Simulation summary

When tetragonal Sr4CdO5 [I4/m] is calculated with r2SCAN meta-GGA, the net magnetic moment is 0.00 μB per atom. Experimentally, MgAl2O4 (Fd-3m) has a volume of 9.87 Å³/atom (diffraction). We ran PBE0 on MgAl2O4 spinel and found that its volume is 9.4 Å³ per atom. We ran r2SCAN meta-GGA on cubic Cu7Ge(110) surface [Fm-3m] and found that its surface energy is 1.56 J/m². When tetragonal Ho5Tl2Ga [I4/mcm] is calculated with r2SCAN meta-GGA (remark: 4f moments left out; the magnetic order is undecided), the net magnetic moment is 0.12 μB per atom.